{"compound": "Y2MnFe2Si5", "space_group": "P4/mnc", "method": "PBEsol", "net spin moment [μB/atom]": 0.11}
{"compound": "CaCoN", "space_group": "P42/mmc", "method": "r²SCAN linear response, mean field", "Néel temperature in the mean-field approximation (linear response) [K]": 1307}
{"compound": "ZnCN2", "space_group": "Fdd2", "method": "HSE06", "computed minimum direct band gap [eV]": 5.86}
{"compound": "(NH4)2B4O7", "space_group": "Fdd2", "method": "HSE06", "computed minimum direct band gap [eV]": 6.30}
{"compound": "Mn4F13", "space_group": "P1", "method": "r²SCAN+rVV10", "net spin moment [μB/atom]": 0.88}
{"compound": "NaBaVO4", "space_group": "P21/c", "method": "r²SCAN+U", "ρ [g/cm3]": 4.02, "energy relative to the most stable decomposition products [meV per atom]": 18}
{"compound": "Sr3VN3", "space_group": "Cmcm", "method": "r²SCAN", "ρ [g/cm3]": 4.52, "E_coh [eV atom⁻¹]": 4.58}
{"compound": "BaBeSi2O6", "space_group": "P21", "method": "r²SCAN", "mean atomic volume [Å3/atom]": 12.1}
{"compound": "LaMg2", "space_group": "P63/mmc", "experiment": "LaMg2 (Fd-3m): volume 28.49 Å³/atom (295 K, diffraction)", "method": "r²SCAN", "mean atomic volume [Å3/atom]": 28.4}
{"compound": "Sc2Pb", "space_group": "P4/nmm", "method": "BEEF-vdW", "ρ [g/cm3]": 6.58, "density of states at the Fermi level [per eV per atom]": 0.58}
{"compound": "InN", "space_group": "Pm-3m", "experiment": "InN (P63mc): volume 15.39 Å³/atom (diffraction)", "method": "r²SCAN", "mean atomic volume [Å3/atom]": 12.6}
{"compound": "Rb3Ac2Ta3O12", "space_group": "R3m", "method": "r²SCAN", "ρ [g/cm3]": 7.68, "E_coh [eV atom⁻¹]": 6.40}